Simulation summary

Compound  Space group  System  Theory  Result  lab value
ordered Mg0.5Cd0.5Se  Cm  (010) face, slab thickness = 8.5 Å  LDA  calculated smallest direct gap 2.041 eV  -
Rb2KRhCl6  P-3m1  -  HSE  calculated smallest direct gap 3.637 eV  -
zinc-blende boron monoarsenide  -  -  HSE06@PBE  calculated smallest direct gap 4.090 eV  smallest direct gap = 4.12 eV (zinc blende, 300 K, spectroscopic ellipsometry)
Bi2PoSe2  R3m  nanosheet, 1 layer thick  HSE06+D3(BJ)  calculated smallest direct gap 1.327 eV; direction-averaged hole mass mh (harmonic mean) 0.416 m0  -